DFT results

According to DFT (PBE), the cobalt nickel phosphide Co3Ni3P4 in Pmm2 has an a of 3.165 Å, a lattice parameter b of 6.395 Å and a cell parameter along the c axis of 5.838 Å. At the DFT (PBEsol) level, the gallium aluminum oxide GaAlO3 in R3c shows an a of 4.883 Å, a cell parameter along the c axis of 13.18 Å, a crystallographic density Dx of 5.297 g/cm^3, an average distance from each atom to its closest neighbor of 1.883 Å and a minimum atomic pair distance r_min of 1.875 Å. At the PBE+D3(BJ) level, Sn3S2Se4 in Cm shows an a of 13.56 Å, a lattice parameter b of 3.788 Å, a cell parameter along the c axis of 8.853 Å, a crystallographic density Dx of 5.526 g/cm^3, an average distance from each atom to its closest neighbor of 2.655 Å and an interaxial angle β in the conventional cell of 103.5 degrees. At the PBE+D3(BJ) level, TaWS3Se in P3m1 shows an a of 3.256 Å and a cell parameter along the c axis of 12.23 Å. According to DFT (PBEsol), Nb substituting for Hf (site 1 of 2) in Hf3C2N in C2/m (1 in 15) has an a of 5.579 Å, a lattice parameter b of 9.682 Å, a cell parameter along the c axis of 3.228 Å, a ⟨dNN⟩ (dopant site, 6-fold coordination) of 2.266 Å and a volumetric strain based on volume per atom of -0.657 %. Experimentally, CoFe2O4 (Fd-3m) has a = 8.385 Å (polycrystal, 295 K, X-ray diffraction) and a density of 5.33 g/cm³. At the DFT (PBE) level, CoFe2O4 (cobalt ferrite) in Fd-3m shows an a of 8.137 Å and a crystallographic density Dx of 5.785 g/cm^3. At the DFT (PBE) level, a zinc dopant on a platinum site in orthorhombic platinum silicide in Pnma (1 in 16) shows an a of 5.643 Å, a lattice parameter b of 3.640 Å, a cell parameter along the c axis of 5.993 Å, a ⟨dNN⟩ (dopant site, 10-fold coordination) of 2.685 Å and a volumetric strain based on volume per atom of 0.122 %. At the DFT (PBEsol) level, a silicon dopant on a gallium site in InGa2As2Sb in Imm2 (under -1% of biaxial strain in the (001) plane (on the ordered crystal's own axes), 25% Si) shows an a of 4.149 Å, a lattice parameter b of 12.54 Å, a cell parameter along the c axis of 5.986 Å, a ⟨dNN⟩ (dopant site, 4-fold coordination) of 2.457 Å and a volumetric strain based on volume per atom of -0.240 %. At the DFT (PBE) level, Ti3SeS2 in P-6m2 shows an a of 3.317 Å and a cell parameter along the c axis of 9.851 Å. At the DFT (PBEsol) level, a nitrogen dopant on an oxygen site (next to 3 Mg and 3 Zn) in ordered Mg0.75Zn0.25O in R-3m (1 in 16) shows an a of 2.991 Å, a cell parameter along the c axis of 29.37 Å, a ⟨dNN⟩ (dopant site, 6-fold coordination) of 2.112 Å and a volumetric strain based on volume per atom of 0.430 %. According to DFT (LDA), a silicon dopant on an aluminum site in yttrium scandium aluminum nitride YSc2AlN4 in P2/m (1 in 4) has an a of 5.466 Å, a lattice parameter b of 3.138 Å, a cell parameter along the c axis of 5.488 Å, a ⟨dNN⟩ (dopant site, 6-fold coordination) of 2.079 Å and a volumetric strain based on volume per atom of -0.809 %. At the PBE+D3(BJ) level, the molybdenum tantalum sulfide MoTaS4 in P-6m2 shows an a of 3.228 Å and a cell parameter along the c axis of 11.99 Å. At the DFT (PBEsol) level, a silicon dopant on an antimony site (next to 4 Cu and 8 Ni) in nickel copper antimonide Ni3Cu3Sb2 in P-4m2 (12.5% Si) shows an a of 3.711 Å, a cell parameter along the c axis of 7.504 Å, a ⟨dNN⟩ (dopant site, 12-fold coordination) of 2.539 Å and a volumetric strain based on volume per atom of -1.917 %. According to DFT (PBEsol), an antimony dopant on a lead site in cesium lead oxide Cs2PbO3 in Cmc21 (1 in 6) has an a of 11.35 Å, a lattice parameter b of 7.709 Å, a cell parameter along the c axis of 6.097 Å, a ⟨dNN⟩ (dopant site, 5-fold coordination) of 1.987 Å and a volumetric strain based on volume per atom of 0.257 %. At the DFT (PBE) level, CuAlCr4S8 in I-4m2 shows an a of 7.045 Å and a cell parameter along the c axis of 9.965 Å. At the DFT (PBE) level, Ag2PdO2 in C2/m shows an a of 5.487 Å, a lattice parameter b of 10.23 Å and a cell parameter along the c axis of 3.044 Å. According to DFT (PBE), intermetallic Pd2Ni3 in C2/m has an a of 8.763 Å, a lattice parameter b of 2.672 Å, a cell parameter along the c axis of 6.446 Å, a crystallographic density Dx of 10.09 g/cm^3, an average distance from each atom to its closest neighbor of 2.545 Å and an interaxial angle β in the conventional cell of 121.9 degrees. According to DFT (PBE), an aluminum dopant on an indium site (next to 3 As and 1 Sb) in In2GaAsSb2 in P3m1 (1 in 8) has an a of 4.461 Å, a cell parameter along the c axis of 10.95 Å, a ⟨dNN⟩ (dopant site, 4-fold coordination) of 2.611 Å and a volumetric strain based on volume per atom of -1.834 %. According to DFT (r2SCAN), an antimony dopant on a silicon site (site 2 of 2) in platinum palladium silicide PtPdSi2 in Pmn21 (12.5% Sb) has an a of 3.610 Å, a lattice parameter b of 5.679 Å, a cell parameter along the c axis of 6.123 Å, a ⟨dNN⟩ (dopant site, 8-fold coordination) of 2.759 Å and a volumetric strain based on volume per atom of 4.950 %. According to DFT (PBEsol), ordered ZnS0.25Se0.75 in R3m has an a of 3.934 Å, a cell parameter along the c axis of 38.57 Å, a crystallographic density Dx of 5.111 g/cm^3, an average distance from each atom to its closest neighbor of 2.391 Å and a minimum atomic pair distance r_min of 2.320 Å. At the DFT (PBEsol) level, intermetallic LiAg3 in P63/mmc shows an a of 5.642 Å and a cell parameter along the c axis of 4.640 Å. At the DFT (PBEsol) level, a hafnium dopant on a titanium site in gamma-CuTi-type TiAg (25% Hf) shows an a of 2.925 Å, a cell parameter along the c axis of 8.048 Å, a ⟨dNN⟩ (dopant site, 12-fold coordination) of 2.906 Å and a volumetric strain based on volume per atom of 3.823 %. At the DFT (PBE) level, intermetallic CoCu in C2/m shows an a of 12.97 Å, a lattice parameter b of 2.486 Å, a cell parameter along the c axis of 4.477 Å, a crystallographic density Dx of 8.878 g/cm^3, an average distance from each atom to its closest neighbor of 2.452 Å and an interaxial angle β in the conventional cell of 107.8 degrees. At the DFT (PBEsol) level, InGaPAs in I212121 shows an a of 5.749 Å, a lattice parameter b of 5.752 Å, a cell parameter along the c axis of 11.58 Å, a crystallographic density Dx of 5.037 g/cm^3, an average distance from each atom to its closest neighbor of 2.444 Å and an average bond length from Ga to its 4 closest atoms of 2.429 Å.